Computed values

Within LAK, TiNbSi4 (No. 51) is found to have a N(E) within ~0.4 eV of E_F of 0.319 states/eV per atom.

Within revPBE, Sn2Si6C7Ge (No. 156) ((0001) biaxial strain, ε = -3%) is found to have a calculated VBM–CBM gap of 0.0 eV.

Within GGA-PBE, GaAl4PAs4 (No. 160) ((0001) biaxial strain, ε = -2%) is found to have an a of 3.941 Å, a cell parameter along the c axis of 49.72 Å, a ρ of 3.786 g/cm^3, an average nearest-neighbour interatomic distance of 2.425 Å, a d_min(As–first shell) of 2.437 Å and a maximum distance from As to its first-shell neighbors of 2.476 Å.

Hf3Ti5N8 (No. 123) was studied in GGA-PBE, where its ρ equals 8.765 g/cm^3, its average nearest-neighbour interatomic distance equals 2.157 Å, its a equals 4.384 Å and its cell parameter along the c axis equals 8.742 Å.

Within GGA-PBE, PtPd3CuAl3 (P4mm) (-3.6% biaxial strain in the (100) plane) (remark: doubtful) is found to have a strain energy of 3.182 meV per atom.

A sheet of Cr3Se4 was studied in HSE, where its magnetic moment per atom equals 1.4 Bohr magnetons per atom.

Fe4CoNi (No. 38) was studied in GGA-PBE, where its N(E) within ~0.2 eV of E_F equals 0.922 states/eV per atom, its spin polarisation near the Fermi level equals -63.92 % and its maximum spin magnetic moment on a single atom equals 2.745 μB.

trigonal Te was studied in GGA-PBEsol (remark: doubtful), where its single-crystal elastic constant C44 equals 49.70 GPa, its ν (Hill average) equals 0.232, its longitudinal wave velocity of the polycrystalline aggregate equals 3.299 km/s, its polycrystalline transverse sound velocity equals 1.949 km/s and its elastic Debye temperature θ_D equals 203.1 K. When it is measured, the C44 is 32.7 GPa (trigonal, single crystal, 298 K), the Poisson's ratio is 0.33 (hexagonal), the longitudinal speed of sound is 2610 m/s (hexagonal, 293 K), the transverse speed of sound is 1.41 km/s (polycrystal, 98% dense, ultrasonic pulse-echo) and the Debye temperature is 153 K (trigonal).

Ba2ZrTiO6 (No. 123) ((001) biaxial strain, ε = +0.75%) was studied in GGA-PBE, where its strain energy equals 1.455 meV per atom and its average in-plane normal stress (+ tensile, − compressive) equals 2.349 GPa.

Within GGA-PBEsol, Cd2Zn2S3Se (P3m1) (+1.5% biaxial strain in the (0001) plane, other dimensions held) (remark: without LO-TO splitting) is found to have a highest Γ-point phonon frequency of 322 cm⁻¹.

InAlBi2 (Pmmm) was studied in GGA-PBE, where its ρ equals 8.143 g/cm^3, its average nearest-neighbour interatomic distance equals 3.085 Å, its a equals 3.386 Å, its b-axis lattice constant equals 5.464 Å, its cell parameter along the c axis equals 6.169 Å and its ⟨d⟩ from the Bi site to its 8 NNs equals 3.225 Å.

SnSi2Ge3 (P3m1) (+0.5% biaxial strain in the (0001) plane) was studied in PET-OMAD-S (machine-learned potential), where its volume per atom equals 24 A^3/atom.

Within r²SCAN, Sc2GaN3 (No. 71) (at 20 GPa) is found to have a volume per atom of 10 A^3/atom.

Within MACE-MPA-0 (machine-learned potential), SiGe (Cm) is found to have a volume per atom of 22 A^3/atom.

Within GGA-PBEsol, AgCoSn (No. 139) is found to have an enthalpy of formation of 0.2 eV/atom.

MgCdCoO3 (P3m1) was studied in GGA-PBEsol, where its volume per atom equals 13 A^3/atom.